The (11-20) surface of SrAl2As2 (space group P6_3/mmc, hexagonal) (4.0 Å thick layer) was studied in GW (G0W0 from r2SCAN), where its calculated band-gap energy equals 2.10 eV. CaRuCuSi2 (space group I-4m2, tetragonal) was studied in HSE06, where its calculated band-gap energy equals 0.00 eV. The (0001) surface of Ta2Mo3 (space group R-3m, rhombohedral) (4.6 Å thick layer) was studied in AM05, where its calculated band-gap energy equals 0.00 eV. Within HSE06, the (010) surface of Fr2Tl3I5 (space group C2/m, monoclinic) (7.6 Å thick layer) is found to have a calculated band-gap energy of 3.32 eV. α-Zr2N2S was studied in HSE03, where its calculated band-gap energy equals 1.23 eV. In experiments on Zr2N2S (P63/mmc), the optical gap is 2.9 eV (film, nanostructure, 99 nm, ellipsometry). The (311) surface of ordered Ba0.5Sr0.5 (space group Fd-3m, cubic) (11.5 Å thick layer) was studied in r2SCAN+SOC, where its calculated band-gap energy equals 0.00 eV. Within HISS, the (11-20) surface of BaLaNO (space group R3m, rhombohedral) (7.5 Å thick layer) is found to have a calculated band-gap energy of 1.88 eV. AlB3N4 (space group R3m, rhombohedral) was studied in HSE06, where its calculated band-gap energy equals 4.27 eV. Within vdW-DF, the (001) surface of LiInSi2O6 clinopyroxene (7.6 Å thick layer) is found to have a calculated band-gap energy of 1.60 eV. Within PBEsol, the (101) surface of FeBi2 (space group I4/mcm, tetragonal) (6.5 Å thick layer) is found to have a calculated band-gap energy of 0.00 eV. The (001) surface of Ba2AgO4 (space group I4/mmm, tetragonal) (19.3 Å thick layer) was studied in HSE06, where its calculated band-gap energy equals 0.00 eV. Within PBEsol, the (001) surface of CsI2Br (space group Pnma, orthorhombic) (14.5 Å thick layer) is found to have a calculated band-gap energy of 2.01 eV. Within HSE06, the (10-10) surface of MgLaPd2Ge2 (space group P-3m1, trigonal) (11.2 Å thick layer) is found to have a calculated band-gap energy of 0.00 eV. The (11-20) surface of EuCdPb (space group P63mc) (5.0 Å film) was studied in HSE06 (remark: doubtful), where its calculated band-gap energy equals 0.34 eV. The (001) surface of Y6Ru5Ag (space group Immm, orthorhombic) (14.3 Å thick layer) was studied in PBEsol, where its calculated band-gap energy equals 0.00 eV. The (100) surface of BaCaCdAs2 (space group Cmc2_1, orthorhombic) (8.8 Å thick layer) was studied in LDA, where its calculated band-gap energy equals 0.63 eV. Sn3PtS7Te (space group R3m, rhombohedral) was studied in HSE06, where its calculated band-gap energy equals 1.03 eV. RbLiZnS2 (space group F222, orthorhombic) was studied in HSE06, where its calculated band-gap energy equals 3.66 eV. The (110) surface of YRhSb (space group F-43m, cubic) (11.4 Å thick layer) was studied in HSE06, where its calculated band-gap energy equals 0.00 eV. The (10-10) surface of Cd6SSe5 (space group P31m) (19.2 Å film) was studied in HSE12s, where its calculated band-gap energy equals 2.07 eV. Within vdW-DF-cx, the (100) surface of Nb2Cu (space group P4/nmm, tetragonal) (8.1 Å thick layer) is found to have a calculated band-gap energy of 0.00 eV. The (010) surface of MgCd4Se2Te3 (space group Cm) (4.5 Å film) was studied in r2SCAN+rVV10, where its calculated band-gap energy equals 2.51 eV. The (001) surface of Co2Cu2Al (space group I4/mmm, tetragonal) (14.2 Å thick layer) was studied in HISS, where its calculated band-gap energy equals 0.00 eV. The (101) surface of Ta2Rh2In (space group I4/mmm, tetragonal) (9.3 Å thick layer) was studied in HISS, where its calculated band-gap energy equals 0.00 eV.